crystal	symmetry	case	method	remark	result	experiment
plutonium osmium silicide PuOs$_{2}$Si$_{2}$	I4/mmm	(100) surface, 6.1 Å thick	MACE-MPA-0 (machine-learned potential)	-	surface energy per unit area 2.18 J m⁻²	-
vanadium tantalum niobium carbide VTa$_{4}$NbC$_{6}$	P$\bar{3}$m1	neutral vanadium-on-Ta antisite defect (site 1 of 2), cell size N$_{atoms}$ = 48	r2SCAN	-	average DOS within approximately ±0.4 eV of the Fermi level 0.346 states/eV per atom	-
barium iridium oxide Ba$_{2}$IrO$_{6}$	P6$_{3}$mc	Rh substituting for Ir, substitution level 1/4	r2SCAN	-	a 5.731 Å; unit-cell parameter c 9.333 Å; average bond length at the dopant site (6 nearest neighbors) 1.915 Å; change in cell volume per atom 0.696 %	-
Sn$_{2}$GeZnO$_{4}$	Pm	-	LDA	-	heat of formation -1.45 eV per atom	-
uranium difluoride dioxide	R$\bar{3}$m	two-dimensional structure, 1 monolayer	r2SCAN+D3(BJ)	-	EA 6.40 eV	-
hafnium cobalt nickel silicide Hf$_{3}$Co$_{2}$Ni$_{2}$Si$_{5}$	Pmm2	-	HSEsol	-	average DOS within approximately ±0.4 eV of the Fermi level 0.384 states/eV per atom	-
Y-Ga-Sn compound Y$_{6}$GaSn$_{2}$	P$\bar{6}$2m	(10$\bar{1}$0) surface, 14.2 Å thick	PBEsol	-	surface energy per unit area 1.15 J m⁻²	-
cadmium mercury zinc telluride CdHg$_{3}$ZnTe$_{5}$	R3m	(11$\bar{2}$0) surface, 4.5 Å thick	BEEF-vdW	-	EA 3.88 eV	-
VIrCoAl	F-43m	(110) surface, 6.2 Å film	PBEsol	-	surface energy per unit area 2.30 J m⁻²	-
tin fluoride SnF$_{3}$	Fm$\bar{3}$m	Si substituting for Sn (site 2 of 2), substitution level 1/8	PET-OMat-S (machine-learned potential)	doubtful: the cell's symmetry or starting geometry may have kept it from a lower structure	ΔE$_{sub}$ 1.28 eV	-
InGaSSe	Pmn2$_{1}$	-	HLE16	-	average ε$_{∞}$ 8.398; polarization-averaged long-wavelength refractive index 2.898	-
scandium gallium aluminum nitride ScGa$_{3}$Al$_{3}$N$_{7}$	Cm	C substituting for N (site 3 of 7), substitution level 1/21	PBEsol	-	net magnetic moment of the simulation cell (spin only) 1 Bohr magnetons; largest local spin magnetic moment μ$_{spin}$ 0.379 Bohr magnetons	-
palladium monoselenide	P4$_{2}$/mmc	-	HISS	-	average DOS within approximately ±0.4 eV of the Fermi level 0.023 states/eV per atom	-
SrZn2As2	I4/mmm	(101) surface, 11.5 Å film	r2SCAN	-	calculated lowest direct bandgap 1.121 eV	-
YBiV2O8	I-4m2	(100) surface, 3.6 Å film	HSE12+SOC	-	ionization potential 8.12 eV	-
hafnium vanadium bromide HfVBr$_{6}$	P$\bar{3}$1m	neutral Li at an interstitial site, cell size N$_{atoms}$ = 24	r2SCAN+D3(BJ)	-	largest displacement magnitude among host-lattice atoms 0.078 Å	-
calcium diiodide	R$\bar{3}$m	two-dimensional structure, 4 ML	HLE17	-	calculated lowest direct bandgap 4.704 eV	-
tetragonal lanthanum orthovanadate	I4$_{1}$/amd	-	HSE06	-	G$_{Hill}$ 37.20 GPa; Young's modulus E in the Hill approximation 100.9 GPa; elastic stiffness constant C$_{11}$ 197.8 GPa; elastic stiffness constant C$_{12}$ 38.64 GPa; elastic stiffness constant C$_{13}$ 80.17 GPa; elastic stiffness constant C$_{33}$ 301.4 GPa	-
MgY2F8	C2/m	(001) surface, 12.9 Å film	r2SCAN	-	calculated lowest direct bandgap 7.346 eV	-
Ru-Fe-Ir compound RuFeIr$_{3}$	C2/m	(100) surface, 9.7 Å thick	PBEsol+DMFT	-	largest persistent d-electron local moment in the paramagnet 2.019 Bohr magnetons; instantaneous d-shell moment (maximum over sites) 2.534 Bohr magnetons	-
molybdenum monoarsenide	P3m1	Bi substituting for As, substitution level 1/18	HISS	-	average DOS within approximately ±0.4 eV of the Fermi level 0.342 states/eV per atom	-
Ta-Ir compound TaIr$_{7}$	Fm$\bar{3}$m	neutral H at an interstitial site, cell size N$_{atoms}$ = 32	optB88-vdW	-	average DOS within approximately ±0.4 eV of the Fermi level 0.715 states/eV per atom	-
Y-Co compound Y$_{3}$Co	Pnma	(001) surface, 6.2 Å thick	r2SCAN+rVV10	doubtful: it includes the strain energy of another functional's geometry	surface energy per unit area 1.22 J m⁻²	-
Rh$_{2}$AsSb	P2$_{1}$/c	-	PET-OMat-S (machine-learned potential)	-	bulk modulus K 142 GPa	-
SrGeN$_{2}$	I$\bar{4}$2d	-	TASK	-	direction-averaged hole mass m$_{h}$ (harmonic mean) 1.450 m_0	-
Mg2Zn3S4Se	I-4m2	(100) surface, 7.8 Å film	r2SCAN+D3(BJ)	-	ionization potential 6.26 eV	-
orthorhombic zinc germanium dinitride(010)	-	12.8 Å thick	LAK	-	EA 4.04 eV	-
La4YGa5	P4/mmm	-	LDA	-	average DOS within approximately ±0.2 eV of the Fermi level 0.573 states/eV per atom	-
SrFeOsO6	P312	-	PBEsol	doubtful	ρ 6.097 g/cm^3; nearest-neighbor distance averaged over all atoms 1.941 Å; a 5.078 Å; unit-cell parameter c 5.240 Å; average distance d$_{avg}$ from Os to the 6 nearest atoms 1.917 Å; average distance d$_{avg}$ from Fe to the 6 nearest atoms 1.863 Å	-
double perovskite Ba$_{2}$ScTaO$_{6}$	-	-	RS-DDH	-	calculated energy gap 5.00 eV	band gap 4.66 eV (powder, diffuse reflectance)
sodium ruthenium bismuth oxide NaRuBi$_{2}$O$_{6}$	R3	Se substituting for O (3-fold site), substitution level 1/18	AM05	-	average DOS within approximately ±0.4 eV of the Fermi level 0.489 states/eV per atom	-
hexagonal close-packed nickel	-	-	r2SCAN	-	magnetization M 0.73 μB per atom	Ni (fcc, Fm-3m): saturation moment per atom 0.62 μB